Calculated properties

At the MGGAC level, orthorhombic MoIr2Co (Ama2) shows a theoretical band gap of 0.00 eV.
According to r²SCAN+rVV10, tetragonal Fe13Ir3 (P4/mmm) has a theoretical band gap of 0.00 eV.
According to HISS, the (110) surface of Sc2CrF8 (C2/m) (15.3 Å film) has a theoretical band gap of 5.19 eV.
According to r²SCANh, BiSbIn6S12 (Pm) has a theoretical band gap of 2.42 eV.
At the DFT-LDA level, a freestanding sheet of monoclinic ZrTeS4 (C2/m) (thickness of 2 layers) shows a theoretical band gap of 1.09 eV.
According to HSE12, the (11-20) surface of LiO (P-6m2) (7.8 Å film) has a theoretical band gap of 4.26 eV. When bulk LiO (P63/mmc) is measured, the optical gap is 3.0 eV (powder, 295 K, UV/Vis diffuse reflectance).
At the DFT-LDA level, trigonal Rb2YScS4 (P-3m1) shows a theoretical band gap of 1.86 eV.
At the HSE06 hybrid DFT level, a (001) slab of monoclinic ordered Ge0.4Si0.6 (C2/c) (H-capped slab of thickness 15.5 Å) shows a theoretical band gap of 1.54 eV.